{"formula": "LiNbO3-type ZnSnO3", "sg": "R3c", "xc": "r²SCAN", "volume [Å³/atom]": 11.2}
{"formula": "HMoN₃Si", "sg": "R3m", "xc": "r²SCAN+D4", "volume [Å³/atom]": 9.6}
{"formula": "AuO₃₂Sr₁₆Zr₇", "sg": "P-1", "xc": "r²SCAN0", "volume [Å³/atom]": 15.1}
{"formula": "Cs2Pb2O3", "sg": "I213", "xc": "r²SCAN+rVV10", "volume [Å³/atom]": 26.1}
{"formula": "Sr23CuW7ReO48", "sg": "P1", "xc": "r²SCANh", "volume [Å³/atom]": 14.6}
{"formula": "Cu₃Mg₂Si", "sg": "P6₃/mmc", "xc": "r²SCAN", "volume [Å³/atom]": 14.0}
{"formula": "BaCu2Se2", "sg": "I4/mmm", "xc": "r²SCAN", "volume [Å³/atom]": 21.5, "measured": "volume = 21.52 Å³/atom (diffraction)"}
{"formula": "CaCoFeSi₄Tb", "sg": "P2₁/m", "xc": "r²SCAN", "volume [Å³/atom]": 16.5}
{"formula": "ErNaO₈Pd₆", "sg": "Pm-3", "xc": "r²SCAN", "volume [Å³/atom]": 11.8}
{"formula": "La2TiO5", "sg": "C2/c", "xc": "HSE06", "volume [Å³/atom]": 16.8, "measured": "La2TiO5 (Pnma): volume = 15.47 Å³/atom (diffraction)"}
{"formula": "TcSn15Ge31Si16S", "sg": "P1", "xc": "r²SCAN", "volume [Å³/atom]": 24.4}
{"formula": "Hf₂Mg", "sg": "P-3m1", "xc": "r²SCAN", "volume [Å³/atom]": 22.6}
{"formula": "Co3RhSn4", "sg": "P-62m", "xc": "r²SCAN", "volume [Å³/atom]": 17.8}
{"formula": "NiPS3", "sg": "C2/m", "xc": "r²SCAN+rVV10", "volume [Å³/atom]": 18.5}
{"formula": "NiZn₃", "sg": "Pm-3m", "xc": "r²SCAN", "volume [Å³/atom]": 12.6}
{"formula": "cubic BaO₃Sn", "sg": "Pm-3m", "xc": "r²SCAN", "volume [Å³/atom]": 14.1, "measured": "volume = 13.87 Å³/atom (diffraction)"}
{"formula": "HfO₆Ti₂", "sg": "P-31m", "xc": "r²SCAN", "volume [Å³/atom]": 10.9}
{"formula": "Sr16Hf7VO32", "sg": "P2/m", "xc": "PBE0", "volume [Å³/atom]": 15.0}
{"formula": "Ac₃O₆Th", "sg": "Ia-3", "xc": "r²SCAN", "volume [Å³/atom]": 20.0}
{"formula": "AgAl₂F₈H₇N₂", "sg": "P1", "xc": "r²SCAN", "volume [Å³/atom]": 9.7}
{"formula": "Sc2TiO5", "sg": "Cmcm", "xc": "r²SCAN", "volume [Å³/atom]": 12.5}
{"formula": "AgBi2O4", "sg": "P4/ncc", "xc": "r²SCAN", "volume [Å³/atom]": 16.9}
{"formula": "BaHf₂O₆Sr", "sg": "Fm-3m", "xc": "r²SCAN", "volume [Å³/atom]": 14.3}
{"formula": "Hf₅S₁₈Sb₃TaTl₂", "sg": "P321", "xc": "r²SCAN", "volume [Å³/atom]": 30.0}
{"formula": "CoGa₂Sc₅", "sg": "Pbam", "xc": "r²SCAN", "volume [Å³/atom]": 19.5}
{"formula": "Al₄Ge₃SiTe₄", "sg": "R-3m", "xc": "r²SCAN+rVV10", "volume [Å³/atom]": 27.9}
{"formula": "B₃Fe₂", "sg": "P6₃/mmc", "xc": "r²SCAN", "volume [Å³/atom]": 7.7}
{"formula": "FeK₄S₈Sb₃", "sg": "P-1", "xc": "r²SCAN+rVV10", "volume [Å³/atom]": 28.5}
{"formula": "Au₃CuTi₄", "sg": "Pmma", "xc": "r²SCAN", "volume [Å³/atom]": 16.2}
{"formula": "RbReO4", "sg": "I41/a", "xc": "r²SCAN", "volume [Å³/atom]": 18.8}
{"formula": "Ca₂PtSi", "sg": "Cmcm", "xc": "r²SCAN", "volume [Å³/atom]": 21.9}
{"formula": "PbSb₂Te₄", "sg": "R-3m", "xc": "r²SCAN+rVV10", "volume [Å³/atom]": 33.2}